| Formula | Space group | Case | Functional | Remark | Result | expt. |
|---|---|---|---|---|---|---|
| InLi$_{4}$Na$_{2}$Sb (10-10) | R-3m, rhombohedral | thickness t = 4.2 Å | MACE-MPA-0 (machine-learned potential) | - | surface energy σ 0.4 J/m^2 | - |
| Zn$_{2}$Mg$_{2}$SiGeO$_{8}$ | Cm, monoclinic | - | PBE | doubtful | directional harmonic mean hole mass ⟨1/m$_{h}$*⟩⁻¹ 3.210 mₑ | - |
| MoSnS$_{4}$ | Pmmn, orthorhombic | - | PBE+D3(BJ) | - | lattice parameter a 3.346 Å; length of lattice vector b 11.52 Å; unit-cell parameter c 6.212 Å; volumetric mass density 4.757 g/cm3; mean nearest-neighbour distance 2.446 Å; mean interlayer d-spacing 5.759 Å | - |
| TiNbN2 | I41/amd | - | PET-OMat-S (machine-learned potential) | - | E$_{form}$ -1.3 eV atom⁻¹ | - |
| SnO | Pmn21 | sheet, 1 layer | r²SCAN+rVV10 | - | ionization energy 5.7 eV | SnO (P4/nmm): ionisation energy = 4.65 eV (film, p-type, measured in air, photoelectron spectroscopy in air) |
| Ga$_{3}$InSb$_{4}$ | P-43m, cubic | - | r2SCAN | - | volumetric mass density 5.540 g/cm3; mean nearest-neighbour distance 2.689 Å; lattice parameter a 6.241 Å; In–neighbour distance averaged over the 4 closest atoms 2.791 Å; Ga–neighbour distance averaged over the 4 closest atoms 2.674 Å | - |
| Al$_{4}$TaTi | Amm2, orthorhombic | - | PET-OMat-S (machine-learned potential) | without LO-TO splitting | highest phonon wavenumber at q = 0 (without LO–TO splitting) 343 cm-1 | - |
| GeSSe | P3m1, trigonal | - | RPBE+D3 | - | elastic constant C$_{44}$ 9.61 GPa; Poisson's ratio (Hill) 0.238 | - |
| Al2PAs | Pmn21 | (110) surface, 6.8 Å film | PET-OMat-S (machine-learned potential) | - | surface energy σ 0.7 J/m^2 | - |
| Ru$_{2}$GeSi (001) | P2$_{1}$, monoclinic | thickness t = 9.5 Å | HSE03 | doubtful: the step to a band edge, which was taken from another method's bands, may not hold here | calculated direct band gap 0.389 eV | bulk RuSi0.5Ge0.5 (alloy, P213): band gap = 0.2 eV (electrical transport) |
| Fe$_{4}$SbAs | P4mm, tetragonal | V$_{Fe}^{0}$ (next to 4 As, 4 Fe and 1 Sb), 24-site supercell | PBEsol | doubtful | net spin magnetisation per cell 28.05 μB | - |
| lithium fluoride (LiF) | Fm-3m, cubic | V$_{F}^{0}$, lithium-rich, 54 atoms/cell | PET-OMat-S (machine-learned potential) | - | formation energy E$_{f}$ -0.4 eV | - |
| FeTiSb$_{4}$ | I422, tetragonal | - | WC | - | DOS near E$_{F}$ (about ±0.2 eV) 0.720 states/eV per atom; spin polarization near the Fermi level -28.46 %; largest local magnetic moment (spin contribution) 2.402 μB | - |
| LuGa3O6 | Cm | - | HSE06@PBE | - | calculated bandgap energy 4.0 eV | - |
| beta-HgS | F-43m | (110) surface, 16.7 Å film | r2SCAN | - | mean nearest-neighbour distance 2.503 Å; slab thickness between the outermost nuclei 15.00 Å; closest atom–atom distance 2.494 Å | - |
| TaNbCP | P-6m2 | - | PBEsol | - | DOS near E$_{F}$ (about ±0.2 eV) 0.494 states/eV per atom; mean Fermi speed 4.975 10⁵ m/s; VRH shear modulus G 48.72 GPa; E$_{Hill}$ 134.6 GPa; elastic constant C$_{11}$ 245.3 GPa; elastic constant C$_{12}$ 222.8 GPa | - |